Computed values

compound, space group, system, method, result, lab value
tetragonal NiCo3Mn4(100) surface, I4/mmm, 4.0 Å slab, r²SCAN, magnetic moment 2.71 μ_B/atom, -
Dy2Pd2Cd, P4/mbm, -, GGA-PBEsol, unit-cell parameter a 7.571 angstrom; lattice constant c 3.749 angstrom; density ρ 10.05 g/cm^3; mean nearest-neighbor separation 2.846 angstrom; minimum atomic pair distance r_min 2.796 angstrom, -
tetragonal Al4RhLaSi2, P4/mmm, -, r²SCAN, unit-cell parameter a 4.246 angstrom; lattice constant c 8.052 angstrom, -
wolframite-type MoMgO4, -, "P dopant on an O site (P_{O}) (next to 1 Mg and 2 Mo), doped with 12.5% phosphorus", TPSSh, computed width of the largest electronic gap close to EF 0.984 eV; computed HOMO-LUMO gap 0.763 eV; total spin magnetic moment of the cell 1 μB; maximum spin magnetic moment on a single atom 0.754 μB, "undoped MoMgO4 (C2/m): band gap 4.97 eV (single crystal, optical absorption edge)"